Calculated properties

B2 LaMg by revPBE+D3 -> unit-cell edge length a 3.883 angstrom [experiment: a = 3.965 Å (CsCl type, 298 K)]
monoclinic Br3Ga in P21/c by OFR2 -> unit-cell edge length a 8.815 angstrom, unit-cell parameter b 5.583 angstrom, c-axis lattice parameter 10.921 angstrom, β angle 107.76 deg
hexagonal Bi2Ge3O9 in P63/m by hybrid DFT (HSE06) -> unit-cell edge length a 7.053 angstrom, c-axis lattice parameter 10.016 angstrom [experiment: a = 7.006, c = 9.786 Å (diffraction)]
monoclinic Ba2CuO6Te in C2/m by BLYP (remark: it relaxed far from the starting structure) -> unit-cell edge length a 11.195 angstrom, unit-cell parameter b 5.770 angstrom, c-axis lattice parameter 10.295 angstrom, β angle 104.48 deg
EuMg2Sb2 in P-3m1 by DFT (PBE) -> unit-cell edge length a 4.726 angstrom, c-axis lattice parameter 7.670 angstrom [experiment: a = 4.695, c = 7.724 Å (X-ray diffraction)]
orthorhombic I2O6Pd in Pbca by PBE+D3 -> unit-cell edge length a 5.780 angstrom, unit-cell parameter b 6.066 angstrom, c-axis lattice parameter 15.239 angstrom [experiment: a = 5.839, b = 6.037, c = 15.071 Å (293 K, diffraction, on the paper's own axes)]
α-Ta2C in P-3m1 by PBE+D3 -> unit-cell edge length a 3.097 angstrom, c-axis lattice parameter 4.924 angstrom [experiment: a = 3.094, c = 4.918 Å]
pyrope (Al2Mg3O12Si3) by rVV10 -> unit-cell edge length a 11.578 angstrom [experiment: a = 11.459 Å (garnet, 298 K, X-ray diffraction)]
GdFeO3-type BaS3Zr by r2SCAN0 -> unit-cell edge length a 7.102 angstrom, unit-cell parameter b 9.998 angstrom, c-axis lattice parameter 7.021 angstrom [experiment: a = 7.06, b = 9.981, c = 7.025 Å (on the paper's own axes)]
InI in Cmcm by PBE0 -> unit-cell edge length a 4.854 angstrom, unit-cell parameter b 12.958 angstrom, c-axis lattice parameter 4.904 angstrom [experiment: a = 4.763, b = 12.781, c = 4.909 Å (diffraction, on the paper's own axes)]
orthorhombic Bi6Cu3IS10 in Pnma by OFR2 -> unit-cell edge length a 17.379 angstrom, unit-cell parameter b 3.968 angstrom, c-axis lattice parameter 27.199 angstrom [experiment: a = 17.476, b = 4.008, c = 27.391 Å (296 K, diffraction, on the paper's own axes)]
orthorhombic Ba3GeS5 in Pnma by r2SCAN-L -> unit-cell edge length a 12.080 angstrom, unit-cell parameter b 9.572 angstrom, c-axis lattice parameter 8.639 angstrom [experiment: a = 12.053, b = 9.55, c = 8.598 Å (296 K, diffraction, on the paper's own axes)]
orthorhombic Cs2CuNbSe4 in Fddd by revPBE -> unit-cell edge length a 5.885 angstrom, unit-cell parameter b 15.449 angstrom, c-axis lattice parameter 27.159 angstrom [experiment: a = 5.804, b = 14.486, c = 25.418 Å (293 K, X-ray diffraction, on the paper's own axes)]
orthorhombic BaF4Mg in Cmc21 by LAK -> unit-cell edge length a 4.135 angstrom, unit-cell parameter b 14.400 angstrom, c-axis lattice parameter 5.835 angstrom [experiment: a = 4.119, b = 14.463, c = 5.811 Å (10 K, diffraction, on the paper's own axes)]
monoclinic Bi2Cl8Hg3S2 in C2/m by optB86b-vdW -> unit-cell edge length a 13.047 angstrom, unit-cell parameter b 7.432 angstrom, c-axis lattice parameter 9.319 angstrom, β angle 117.26 deg [experiment: a = 12.938, b = 7.383, c = 9.261 Å (on the paper's own axes)]
monoclinic BaN6 in P21/m by DFT (PBE) -> unit-cell edge length a 5.514 angstrom, unit-cell parameter b 4.422 angstrom, c-axis lattice parameter 9.792 angstrom, β angle 99.11 deg [experiment: a = 5.448, b = 4.399, c = 9.613 Å (single crystal, single-crystal X-ray diffraction, on the paper's own axes)]